{"formula": "Mo4Se7S", "case": "sheet, +2% biaxial strain in its plane", "xc": "HSE06@PBE", "calculated smallest direct gap [eV]": 1.849}
{"formula": "AsSbSeTe2", "case": "sheet", "xc": "DFT-PBE", "calculated smallest direct gap [eV]": 0.916}
{"formula": "ordered W0.5Mo0.5S2", "sg": "P-6m2, #187", "case": "+1% uniaxial strain along [11-20]", "xc": "optB88-vdW", "calculated smallest direct gap [eV]": 1.418, "experiment": "unstrained W0.5Mo0.5S2 (alloy, P63/mmc): smallest direct gap 1.92 eV (80 K, reflectance)"}
{"formula": "ReO3-type aluminum fluoride", "case": "-2% biaxial strain in the (001) plane", "xc": "GW (G0W0 from PBEsol)", "calculated smallest direct gap [eV]": 13.39, "experiment": "unstrained AlF3 (R-3c): band gap 11.0 eV (approximate value)"}
{"formula": "cadmium sulfide", "sg": "P6_3/mmc, #194", "xc": "HSE06@PBE", "calculated smallest direct gap [eV]": 1.407, "experiment": "CdS (wurtzite, P63mc): band gap 2.5 eV"}
{"formula": "GeS", "sg": "R3m", "case": "-2% uniaxial strain along [0001]", "xc": "DFT-PBE", "calculated smallest direct gap [eV]": 0.477, "experiment": "unstrained GeS (Pnma): smallest direct gap 1.7 eV (single crystal, 20 K, photoreflectance)"}
{"formula": "Zr2GeSiO8", "sg": "I-4", "xc": "DFT-PBEsol", "calculated smallest direct gap [eV]": 4.091}
{"formula": "Pb3Sn2ZnSe6", "sg": "P4mm", "xc": "DFT (LDA)", "calculated smallest direct gap [eV]": 0.283}
{"formula": "4H-zinc sulfide", "case": "+3% biaxial strain in the (0001) plane, other dimensions held", "xc": "HSE06@PBE", "calculated smallest direct gap [eV]": 2.996, "experiment": "unstrained ZnS (4H, P63mc): band gap 3.85 eV"}
{"formula": "PbCdSe2", "sg": "R3m", "xc": "rev-vdW-DF2", "calculated smallest direct gap [eV]": 1.103}
{"formula": "rh-indium oxide", "case": "-2% biaxial strain in the (0001) plane", "xc": "DFT-PBE", "calculated smallest direct gap [eV]": 1.092, "experiment": "unstrained In2O3 (cubic bixbyite, Ia-3): band gap 2.9 eV"}
{"formula": "ordered Hf0.25Zr0.25Ti0.5O2", "sg": "Cmm2, #35", "xc": "PBE0", "calculated smallest direct gap [eV]": 4.655}
{"formula": "ordered Hf0.5Zr0.5GeO4", "sg": "I-4, #82", "xc": "GW (G0W0 from PBE)", "calculated smallest direct gap [eV]": 5.911}
{"formula": "CsO", "sg": "Immm", "xc": "DFT-PBE", "calculated smallest direct gap [eV]": 1.772}
{"formula": "thallium carbonate", "sg": "C2/m, #12", "xc": "HSE06@PBE", "calculated smallest direct gap [eV]": 3.737}
{"formula": "Rb2Pd3Se4", "sg": "Fddd", "case": "-0.5% uniaxial strain along [010]", "xc": "DFT-PBEsol", "calculated smallest direct gap [eV]": 0.961}
{"formula": "CdCaO2", "sg": "P-4m2, #115", "xc": "DFT-PBE", "calculated smallest direct gap [eV]": 1.716, "experiment": "Cd0.5Ca0.5O (alloy, Fm-3m): optical gap 2.83 eV"}
{"formula": "InGaAl2O6", "sg": "R3", "xc": "WC", "calculated smallest direct gap [eV]": 2.958}
{"formula": "ordered Mg0.5Zn0.5O", "sg": "R3m, #160", "case": "+1.2% biaxial strain in the (0001) plane", "xc": "PBE0", "calculated smallest direct gap [eV]": 4.040, "experiment": "Mg0.5Zn0.5O (alloy, P63mc): band gap 4.5 eV (film)"}
{"formula": "hydrogen", "sg": "Cmce, #64", "xc": "PBE0", "calculated smallest direct gap [eV]": 12.16, "experiment": "H2 (P63/mmc): band gap 14.5 eV (vacuum-ultraviolet absorption)"}
{"formula": "arsenic trisulfide", "sg": "P-1, #2", "case": "-1.5% uniaxial strain along [100]", "xc": "HSE06@PBE", "calculated smallest direct gap [eV]": 2.675, "experiment": "unstrained As2S3 (phase not stated): smallest direct gap 2.8 eV (single crystal, absorption)"}
{"formula": "BiSbTe3", "sg": "P2_1/m, #11", "xc": "HSE03", "calculated smallest direct gap [eV]": 0.365}
{"formula": "KMgSb", "sg": "P4/nmm, #129", "xc": "DFT-HSE06", "calculated smallest direct gap [eV]": 1.978}
{"formula": "ordered AsSbSe0.5Te2.5", "sg": "Pm, #6", "xc": "DFT-HSE06", "remark": "doubtful: the step to a band edge, which was taken from another method's bands, may not hold here", "calculated smallest direct gap [eV]": 0.366}